Computed values

Task: estimate the r²SCAN+D3(BJ) result for monoclinic hafnium trisulfide in P2$_{1}$/m.
Answer: unit-cell edge length a 5.098 Å, b 3.594 Å and c-axis length 8.975 Å
Measurements on it find a = 5.114, b = 3.608, c = 8.974 Å (monoclinic ZrSe3-type, powder XRD, on the paper's own axes).

Q: What does r2SCAN meta-GGA give for a $\mathrm{Hg_{Ag}}$ center in rhombohedral AgVF$_{6}$ in R$\bar{3}$ (substitution level 1/4)?
A: The unit-cell edge length a is 5.135 Å and the atomic volume change ΔΩ/Ω$_{0}$ is -0.378 %.